Calculated properties

We ran PET-OMAD-S (machine-learned potential) on Mg2CdS2Se in R3m, #160 and found that its average volume per atom is 24.4 A^3/atom.
We ran r²SCAN on Cr2ScGe2 in I4/mmm, #139 and found that its average volume per atom is 16.9 A^3/atom.
We ran GGA-PBEsol on AuGeSb in F-43m, #216 and found that its average volume per atom is 22.9 A^3/atom.
We ran HSE on Cu10Au3AgMg2 in Cm, #8 (remark: doubtful: this method may have relaxed the cell to another structure than the given one) and found that its average volume per atom is 14.5 A^3/atom.
We ran GGA-PBEsol on Cu6LuSe8 in Fm-3m, #225 and found that its average volume per atom is 25.4 A^3/atom.
When InRu2Ti2 in P4/mbm, #127 is calculated with r²SCAN, the average volume per atom is 16.3 A^3/atom.
We ran GGA-PBEsol on Sn2CdMgCs4 in Cm, #8 and found that its average volume per atom is 44.7 A^3/atom.
When C2H8MnN2O4Te2 in P21/c (at 8 GPa) is calculated with rVV10, the average volume per atom is 10.8 A^3/atom.
We ran PET-OMat-S (machine-learned potential) on Fe3Mn in P2/m and found that its average volume per atom is 11.2 A^3/atom.
We ran PET-MAD-S 1.6 (machine-learned potential) on AISe in P4_2/m, #84 (uniaxial strain ε = +1% along [100]) and found that its average volume per atom is 33.5 A^3/atom. Measurements on unstrained AgInSe2 (I-42d) find a volume of 27.27 Å³/atom (diffraction).
When LaAgRb2Cl6 in Fm-3m, #225 ((110)-plane biaxial strain: -0.75%) is calculated with r²SCAN, the average volume per atom is 32.2 A^3/atom.
We ran DFT-LDA on HgKH3 in Pm-3m, #221 and found that its average volume per atom is 12.6 A^3/atom.
We ran GGA-PBEsol on Al2Hf5N3 in R-3m, #166 (uniaxial strain ε = -0.5% along [11-20]) and found that its average volume per atom is 14.5 A^3/atom.
When kesterite CZSiS is calculated with r2SCAN+D3(BJ), the average volume per atom is 17.6 A^3/atom. Experimentally, Cu2ZnSiS4 (Pmn21) has a volume of 18.26 Å³/atom (296 K, diffraction).
We ran HSE on SnPd2Lu2Li2Si in R3m, #160 and found that its average volume per atom is 17.1 A^3/atom.
We ran r²SCAN on AlIn3NSb3 in P3m1, #156 and found that its average volume per atom is 28.5 A^3/atom.
When In3NiMn2 in P4/mmm, #123 is calculated with SOGGA, the average volume per atom is 15.9 A^3/atom.
We ran GGA-PBEsol on PdAg2Ba in Cmcm, #63 ((100)-plane biaxial strain: -1.6%) and found that its average volume per atom is 23.3 A^3/atom.
When Pd3Fe5Co2 in P2/m, #10 is calculated with HSE, the average volume per atom is 13.4 A^3/atom.
When Sr3RuFe2O9 in P-3m1 (-0.5% biaxial strain in the (11-20) plane) is calculated with PET-OMat-S (machine-learned potential), the average volume per atom is 12.3 A^3/atom.
We ran r²SCAN on burnt lime in Pm-3m, #221 (at 4 GPa) and found that its average volume per atom is 12.0 A^3/atom. Experiment gives CaO (Fm-3m) at ambient pressure a volume of 13.91 Å³/atom (diffraction).
We ran r2SCAN+D3(BJ) on SbS2 in C2/m, #12 ((001)-plane biaxial strain: +3%) and found that its average volume per atom is 24.3 A^3/atom.
When AuCsSe2 in P4/mbm, #127 is calculated with MACE-MPA-0+D3(BJ) (machine-learned potential), the average volume per atom is 32.3 A^3/atom.
When Ni2Au3CuSn6 in P-31m (P-31m order with 67% unlike pairs) is calculated with MACE-MPA-0 (machine-learned potential), the average volume per atom is 20.7 A^3/atom.
When PdCo in P4/nmm, #129 is calculated with GGA-PBEsol, the average volume per atom is 12.6 A^3/atom.
We ran rev-vdW-DF2 on elemental fluorine in Fmmm, #69 and found that its average volume per atom is 14.3 A^3/atom.
We ran PET-MAD-S 1.6 (machine-learned potential) on InGaAs2 in P3m1 (+1.6% biaxial strain in the (10-10) plane) and found that its average volume per atom is 26.2 A^3/atom.
We ran r²SCAN on ordered ZnSe0.2Te0.8 in I-4m2, #119 and found that its average volume per atom is 27.3 A^3/atom.
We ran r²SCAN on CoTaSc2 in Imm2, #44 ((010)-plane biaxial strain: +1%) and found that its average volume per atom is 18.4 A^3/atom.
When PdNiCo3Fe5 in Cm, #8 is calculated with SevenNet-0 (machine-learned potential), the average volume per atom is 11.8 A^3/atom.
When BiLaKCsS4 in P2/m, #10 is calculated with PET-OMat-S+D3(BJ) (machine-learned potential), the average volume per atom is 29.6 A^3/atom.
When SnSr2Sb2 in Immm, #71 is calculated with r²SCAN, the average volume per atom is 32.8 A^3/atom.